{"formula": "ordered Hg0.5Cd0.5Se", "sg": "P3m1", "case": "1 GPa", "xc": "Stillinger-Weber (force field)", "remark": "without LO-TO splitting", "highest Γ-point phonon frequency [1/cm]": 253}
{"formula": "ordered Cd0.5Zn0.5Te", "sg": "P3m1", "case": "+0.75% (0001) biaxial strain", "xc": "bond-order (force field)", "remark": "without LO-TO splitting", "highest Γ-point phonon frequency [1/cm]": 223}
{"formula": "ordered In0.4Al0.6P0.4As0.6", "sg": "R3m", "xc": "MACE-MPA-0+D3(BJ) (machine-learned potential)", "remark": "without LO-TO splitting", "highest Γ-point phonon frequency [1/cm]": 421}
{"formula": "Al3As2Sb", "sg": "P3m1", "case": "+1.5% biaxial strain in the (10-10) plane, other dimensions held", "xc": "PET-OMat-S (machine-learned potential)", "remark": "without LO-TO splitting", "highest Γ-point phonon frequency [1/cm]": 341}
{"formula": "LiCu3Si2", "sg": "P-3m1", "xc": "PET-MAD-S 1.6 (machine-learned potential)", "remark": "without LO-TO splitting", "highest Γ-point phonon frequency [1/cm]": 402}
{"formula": "Sn2CSi5", "sg": "P-42m", "xc": "SevenNet-0 (machine-learned potential)", "remark": "without LO-TO splitting", "highest Γ-point phonon frequency [1/cm]": 585}
{"formula": "Pt2Sb3", "sg": "P63/mmc", "xc": "SevenNet-0 (machine-learned potential)", "remark": "without LO-TO splitting", "highest Γ-point phonon frequency [1/cm]": 128}
{"formula": "SiGe", "sg": "R-3m", "xc": "r2SCAN", "remark": "without LO-TO splitting", "highest Γ-point phonon frequency [1/cm]": 476, "experiment": "Si0.5Ge0.5 (diamond-type random alloy, Fd-3m): highest zone-centre phonon 490 cm⁻¹ (film, 300 K, Raman scattering)"}
{"formula": "MoSSe", "sg": "P-6m2", "case": "3 GPa", "xc": "PET-OMAD-S+D3(BJ) (machine-learned potential)", "remark": "without LO-TO splitting", "highest Γ-point phonon frequency [1/cm]": 460, "experiment": "MoSSe (Janus 2H-type monolayer, P3m1): highest zone-centre phonon 441 cm⁻¹ (monolayer, 298 K, Raman)"}
{"formula": "AuO2", "sg": "I41/amd", "xc": "MACE-MPA-0 (machine-learned potential)", "remark": "without LO-TO splitting", "highest Γ-point phonon frequency [1/cm]": 451}
{"formula": "defect chalcopyrite ZnIn2Te4", "xc": "PET-OMat-S (machine-learned potential)", "remark": "without LO-TO splitting", "highest Γ-point phonon frequency [1/cm]": 168, "experiment": "highest zone-centre phonon 171 cm⁻¹ (far-infrared reflectivity)"}
{"formula": "Cd2HgS3", "sg": "Imm2", "case": "-2.25% biaxial strain in the (001) plane", "xc": "PBE", "remark": "without LO-TO splitting", "highest Γ-point phonon frequency [1/cm]": 287}